1. beta-FeSi<sub>2</sub>: r2SCAN G 147 GPa, elastic modulus (E) 354 GPa [measured: Young's modulus 205 GPa]
2. RaBi<sub>2</sub>O<sub>6</sub> in #162: HSE06 magnetic moment per atom 0.00 Bohr magnetons per atom
3. Ag<sub>8</sub>PbMg<sub>25</sub>In<sub>6</sub>Te<sub>40</sub> in #81: r2SCAN+rVV10 V/N 33.5 Å^3/atom
4. PdPtCdBi(0 1 0) surface in #63, slab: large: RPBE energy of hydrogen adsorption with the revised Perdew–Burke–Ernzerhof (RPBE) functional -0.13 eV, energy of sulfur adsorption with the revised Perdew–Burke–Ernzerhof (RPBE) functional -0.06 eV, RPBE adsorption energy difference E<sub>ads</sub>(H) − E<sub>ads</sub>(S) -0.07 eV
5. ordered HfGe<sub>0.5</sub>Si<sub>1.5</sub> in #119, H interstitial: r2SCAN binding energy for single-H insertion -1.16 eV, V(host + one H atom) − V(host) 3.9 Å³, change in total magnetic moment of the cell on adding one H atom 0.00 μ_B
6. Cd<sub>2</sub>GaTaN<sub>4</sub> in #121: r2SCAN V/N 14.1 Å^3/atom
7. ThTe<sub>4</sub> in #97: HSE06 computed bandgap energy 0.27 eV
8. Mo<sub>2</sub>SbAs<sub>3</sub>Te<sub>4</sub> in #156: HSE06+D3 magnetic moment per atom 0.00 Bohr magnetons per atom
9. Y<sub>2</sub>Ni<sub>7</sub>Pt<sub>48</sub>Zn<sub>7</sub>(1 1 1) surface in #225: r2SCAN (remark: on the YPt12Zn3 side of (111), O next to Y, H to Pt) dissociative chemisorption energy of H<sub>2</sub>O with fragments on neighbouring sites at the r²SCAN level -1.14 eV
10. Ca2CoMnSi2O10 in P-1: HSE06 V/N 10.8 Å^3/atom
11. LaYS<sub>3</sub> in #73: PBEsol ΔSCF, scaled to measurement estimated energy of the first Ce³⁺ 4f–5d absorption band 2.91 eV
12. Os<sub>2</sub>Al<sub>2</sub>Si in #129: r2SCAN mass density 11.45 g/cm3, energy relative to the most stable decomposition products 29 meV per atom, E<sub>coh</sub> 6.18 eV per atom, density of states at the Fermi level 0.04 per eV per atom
13. TiSiP<sub>2</sub>TeO<sub>12</sub> in #2: r2SCAN+U+rVV10 computed lowest direct bandgap 3.38 eV, computed band-gap energy (incl. SOC) 3.36 eV
14. Mg12Ni5Ti2O21 in C2: r2SCAN G 114 GPa, elastic modulus (E) 278 GPa
15. Be<sub>3</sub>TaN<sub>3</sub> in #187: r2SCAN mass density 7.51 g/cm3, energy relative to the most stable decomposition products 39 meV per atom, E<sub>coh</sub> 6.04 eV per atom
16. K<sub>2</sub>Sc<sub>3</sub>Zr<sub>6</sub>O<sub>6</sub>N<sub>6</sub> in #8: r2SCAN ΔE<sub>f</sub> -2.55 eV per atom
17. LiRh<sub>3</sub>Ga<sub>2</sub> in #164: r2SCAN bulk modulus 181 GPa
18. Na<sub>16</sub>Li<sub>4</sub>H<sub>2</sub>(CH<sub>3</sub>)(CN<sub>2</sub>)<sub>8</sub>(NH<sub>2</sub>) in #1: HSE06 computed lowest direct bandgap 4.95 eV
19. Ba<sub>10</sub>Bi<sub>4</sub>O<sub>3</sub> in #139: r2SCAN+rVV10 V/N 33.8 Å^3/atom
20. Be2Si2As3P in C2: a search for surface states (r2SCAN) (remark: may differ on a face or cut of like energy) computed extent of unoccupied surface states into the band gap 0.67 eV, computed extension of filled surface states into the gap from the valence band edge 0.00 eV, computed energy range of the band gap covered by surface states 0.67 eV
21. Li<sub>3</sub>Ag<sub>2</sub>AuGa<sub>4</sub>Al<sub>2</sub>O<sub>12</sub>(0 0 1) surface in #63: r2SCAN valence band maximum below the vacuum level 2.74 eV
22. InSe in #58, H interstitial: the study of a defect (r2SCAN, against HSE06's band edges) defect formation enthalpy at mid-gap E<sub>F</sub> under the growth conditions most favourable to the defect 1.41 eV
23. AgMg<sub>2</sub>InTe<sub>4</sub> in #111: r2SCAN V/N 33.9 Å^3/atom
24. Li4Ni5O12 in C2/c, element: O: r2SCAN+U surface V_O formation energy 0.39 eV